Simulation summary

With PBEsol, we obtain for Pt_Ir (14-fold site) in Ir5 P2 Sc2 (P4/mmm) (sublattice concentration 1/20) a ΔE_sub of -0.72 eV.
With HSE06, we obtain for ordered Ba₀.₅Sr₀.₅Cl₂ (112̄0) (R3̄m) (film 10.0 angstroms in thickness) a specific surface energy of 0.25 J/m².
With SG4, we obtain for neutral v_Al in Al3 Cu1 Ge2 Mg3 (P31m) (27-atom host supercell) a density of states within about 0.4 eV of the Fermi energy of 0.285 states/eV per atom.
Calculations on Be2 La2 O5 (C2/c) with HSE06 yield a calculated largest energy gap near the Fermi level of 5.750 eV and a calculated HOMO-LUMO gap of 5.750 eV.
With vdW-DF3-opt2, we obtain for Au2 In1 Sb1 (R3̄m) a density of states within about 0.2 eV of the Fermi energy of 0.454 states/eV per atom and an average Fermi velocity of 10.72 10⁵ m/s.
Calculations on the (100) surface of Zr2TiGa2 (P4/mbm) (3.5 Å film) with HSE06 yield a WF of 3.87 eV.
Calculations on a neutral In vacancy (site 8 of 8) in In8TeS3Se4 (Pm) (32-atom cell) with HSE06+D3(BJ) yield a calculated largest energy gap near the Fermi level of 1.329 eV and a calculated HOMO-LUMO gap of 0.000 eV.
Calculations on Te_P in NiAs-type aluminum phosphide (sublattice concentration 1/18) with mBEEF (remark: doubtful: it includes the strain energy of another functional's geometry) yield a ΔE_sub of 0.55 eV.
Calculations on CePtBi (F-43m) with LDA (remark: doubtful: it includes the strain energy of another functional's geometry) yield a formation energy of -0.85 eV per atom.
Calculations on Cl_F (site 2 of 3) in F5 Pd2 (P1̄) (sublattice concentration 1/20) with HSE06 yield a density of states within about 0.4 eV of the Fermi energy of 0.216 states/eV per atom.
Calculations on the (11-20) surface of Sc2TeSe (P63/mmc) (9.7 Å film) with PBEsol yield a WF of 3.29 eV.
Calculations on In2 Pd2 Rh1 Sn1 Y3 (010) (Amm2) (film 6.6 angstroms in thickness) with HSE06 (remark: doubtful: it includes the strain energy of another functional's geometry) yield a specific surface energy of 1.39 J/m².
Calculations on La6 S2 Sb1 Te3 (010) (C2/m) (film 19.6 angstroms in thickness) with PET-OMat-S (machine-learned potential) yield a specific surface energy of 0.75 J/m².
With PBEsol, we obtain for Ni3 Sn1 (Pmmn) a V/N of 12.4 Å³/atom. Experimentally, Ni3 Sn1 (Fm-3m) has a volume of 13.37 Å³/atom (diffraction).
Calculations on Zr_Sn in Ruddlesden-Popper barium orthostannate (I4/mmm) (sublattice concentration 1/5) with r2SCAN yield an a-axis length of 4.161 Å, a c-axis lattice parameter of 13.36 Å, an average distance from the dopant site to its 6 nearest neighbors of 2.097 Å and a change in cell volume per atom of 0.512 %.
Calculations on neutral v_Rh in Au1 Cu1 Rh1 Zn1 (F4̄3m) (supercell size: 32 atoms, reference: pure elements) with PBEsol yield an E_f of 0.84 eV.